Calculated properties

crystal	space group	case	theory	theoretical minimum direct energy gap [eV]	lab value
cubic perovskite potassium niobate	-	-	HSE06@PBE	4.058	-
magnesium peroxide (MgO₂)	R3̄m	-	HSE06@PBE	4.553	MgO2 (Pa-3): optical gap = 4.41 eV (nanostructure, UV-Vis absorption)
TlMgLaMoO₆	F4̄3m	in the KMgLaMoO₆ lattice	LDA	1.602	-
In₂Ga₃AlP₆	Cm	under uniaxial strain of +3% in the [010] direction	PBEsol	1.013	-
ordered InSe₀.₂₅S₀.₇₅	P3̄m1	-	HSE06@PBE	1.436	-
natrite (sodium carbonate)	-	[001] axis strained by +3%, remaining dimensions unchanged	revPBE	4.258	-
NaLiClBr	R3m	at 0.5 GPa	GW (G₀W₀@PBE)	7.056	-
PZT 50/50 (Pb₂ZrTiO₆)	Pmm2	relaxed from a Pmm2 structure	HSE06	3.683	-